formula & symmetry & system & method & remark & result & observed \\
\hline
dehydroxylated pyrophyllite (Al$_{2}$Si$_{4}$O$_{11}$) & P$\bar{1}$ & +0.75% uniaxial strain along [010] & DD-r2SCANH & - & computed band gap 8.80 eV & - \\
NbScB$_{2}$ & Amm2 & - & LDA & - & density of states within about 0.2 eV of the Fermi level 0.665 states/eV per atom; mean Fermi velocity 3.175 10⁵ m/s & - \\
ordered Hf$_{0.5}$Zr$_{1.5}$Au & P4mm & - & PBEsol & - & bulk modulus 135 GPa & - \\
SnLi & P2/m & - & PET-MAD-S 1.6 (machine-learned potential) & - & volume 20.6 Å³ per atom & volume 20.53 Å³/atom (diffraction) \\
ordered PbGe$_{0.5}$Si$_{2.5}$ & P3m1 & - & r2SCAN-L & - & volume 25.0 Å³ per atom & - \\
AgPdSc$_{2}$ & Fm$\bar{3}$m & - & PBEsol & - & density of states within about 0.2 eV of the Fermi level 0.801 states/eV per atom; mean Fermi velocity 4.747 10⁵ m/s; shear modulus (Hill average) 35.07 GPa; Young's modulus (Hill average) 94.90 GPa; elastic constant C11 143.4 GPa; elastic constant C12 89.79 GPa & - \\
NbRb$_{2}$SeCl$_{5}$ & I4mm & - & r2SCAN+D3(BJ)-ATM & - & static dielectric constant 7.7 & - \\
PtPdAgZn & Pmmm & - & PET-OMAD-S (machine-learned potential) & - & lowest optical phonon at the zone centre (negative if imaginary) 91.02 cm⁻¹ & - \\
Al$_{2}$NbTi$_{5}$C$_{4}$ & P3m1 & - & HSE06 & - & volume 12.6 Å³ per atom & - \\
Li2BrClF8 & P-4 & - & r2SCAN+D3(BJ)-ATM & doubtful: it relaxed to a cell whose proportions differ from the given one's by over 8% & static dielectric constant 5.8 & - \\
In$_{4}$Co & Ccce & on the lattice of CoSn4 & PBEsol & doubtful & magnetic moment 0.02 μB per atom & - \\
Hf2ZrSiO8 & I-42m & - & HISS & - & computed band gap 6.84 eV & - \\
Li2MgBr3Cl & Amm2 & - & PBEsol & - & electron effective mass 0.34 electron masses & - \\
Ni$_{2}$GeO$_{4}$ & Fd$\bar{3}$m & - & rigid-ion Morse (force field) & - & lowest optical phonon at the zone centre (negative if imaginary) 160.3 cm⁻¹ & - \\
Al$_{2}$GaP$_{3}$ & P3m1 & at 4 GPa & WC & - & volume 19.8 Å³ per atom & - \\
ordered In$_{0.25}$Ga$_{0.75}$Te$_{0.75}$Se$_{0.25}$ & P3m1 & +1.5% biaxial strain in the (0001) plane, other dimensions held & rVV10 & - & lowest optical phonon at the zone centre (negative if imaginary) 15.12 cm⁻¹ & - \\
NbMoS3Se & P3m1 & -1.5% uniaxial strain along [11-20] & r2SCAN+D3(BJ) & - & lattice constant a 3.285 Å; lattice constant c 12.38 Å; density 5.277 g/cm³; mean distance to the nearest neighbour 2.449 Å; shortest distance from Se to its first shell of neighbours 2.522 Å; longest distance from Se to its first shell of neighbours 2.536 Å & - \\
Zn$_{4}$OTe$_{3}$ & P$\bar{4}$3m & - & vdW-DF3-opt2 & - & volume 23.4 Å³ per atom & - \\
GaMg$_{2}$Si & C2 & - & r2SCAN & - & density of states within about 0.4 eV of the Fermi level 0.180 states/eV per atom & - \\
AlCu$_{3}$ & I4/mmm & - & HSE12 & - & density of states within about 0.2 eV of the Fermi level 0.230 states/eV per atom; mean Fermi velocity 13.88 10⁵ m/s & - \\
ScLu$_{2}$Li$_{3}$Se$_{6}$ & P$\bar{3}$1m & - & r2SCAN & - & hole mass (harmonic mean over directions) 0.402 m_e & - \\
Mg3HfPd4 & P4/mmm & - & PBEsol & without LO-TO splitting & highest zone-center phonon 292 cm⁻¹ & - \\
RhMn & Pm$\bar{3}$m & +2.4% biaxial strain in the (110) plane & GW (G0W0@PBEsol) & - & computed band gap 0.00 eV & - \\
Cu3Au-type CdPt$_{3}$ & - & - & r2SCAN & - & density of states within about 0.2 eV of the Fermi level 0.883 states/eV per atom; mean Fermi velocity 4.511 10⁵ m/s & - \\